DFT results

Mg2Zr2NiPdIn2 (space group P-4m2) | r2SCAN | formation energy -0.34 eV atom⁻¹
hexagonal Al1 C2 Zr5 (space group P-6m2, no. 187) | revTPSS (remark: doubtful: it includes the strain energy of another functional's geometry) | formation energy -0.65 eV atom⁻¹
monoclinic Co2 Cu1 Fe1 Ge8 La4 (space group Cm, no. 8), -1.5% biaxial strain in the (001) plane | LDA | mean density of states in a window of roughly ±0.4 eV centred on EF 0.574 states/eV per atom
monoclinic C₂₂H₁₄N₂ (space group P2₁/c, no. 14), at 4.5 GPa | PET-MAD-S 1.6+D3(BJ) (machine-learned potential) | cell volume per atom 7.7 A^3/atom; vs observed: C22H14N2 (P21/c) at ambient pressure: volume 9.59 Å³/atom (293 K, diffraction)